## ordered Mg$_{0.5}$Zn$_{0.5}$O [P-6m2]
PET-OMat-S (machine-learned potential) results
volume: 12 Å³/atom

## CNRu$_{2}$Ti$_{2}$ [Pm]
DFT (r2SCAN) results
volume: 12 Å³/atom

## Mo$_{2}$Rh$_{3}$RuSi$_{2}$ [I4mm], uniaxial strain ε = -0.8% along [110]
MACE-MPA-0 (machine-learned potential) results
volume: 14 Å³/atom

## CuAu-ordered CuInS$_{2}$ [P-4m2]
hybrid DFT (HSE06) results
volume: 22 Å³/atom
experiment: CuInS2 (I-42d): volume = 21.20 Å³/atom (diffraction)

## Co$_{2}$PbSc [Fm-3m]
DFT (r2SCAN) results
volume: 16 Å³/atom

## ordered Hg$_{0.8}$Cd$_{0.2}$S$_{0.2}$Se$_{0.8}$ [Imm2]
DFT (PBEsol) results
volume: 28 Å³/atom

## Ag$_{2}$Te$_{4}$VZn [I-4]
hybrid DFT (HSE06) results
volume: 31 Å³/atom

## MgGeSb2 [I-42d]
PET-OMat-S (machine-learned potential) results
volume: 33 Å³/atom

## V5Mo [P-3m1], +1.2% biaxial strain in the (0001) plane
HISS results
remark: doubtful: it relaxed to a cell whose proportions differ from the given one's by over 8%
volume: 13 Å³/atom

## Mo$_{2}$N$_{3}$Ti$_{2}$ [I4/mmm]
hybrid DFT (HSE06) results
volume: 10 Å³/atom

## Cs$_{5}$CuO$_{2}$Te [P4/mmm]
DFT (r2SCAN) results
volume: 38 Å³/atom

## AlIrMnTa [F-43m]
HISS results
volume: 14 Å³/atom

## AlIrRhTa [Pmmm]
hybrid DFT (HSE06) results
volume: 15 Å³/atom

## In4O4I3Br [Cm]
SevenNet-0+D3(BJ) (machine-learned potential) results
volume: 23 Å³/atom

## SrBaAgBi [F-43m]
DFT (r2SCAN) results
volume: 35 Å³/atom

## Sb2S2Se [R-3m], at 1.5 GPa
DFT (LDA) results
volume: 23 Å³/atom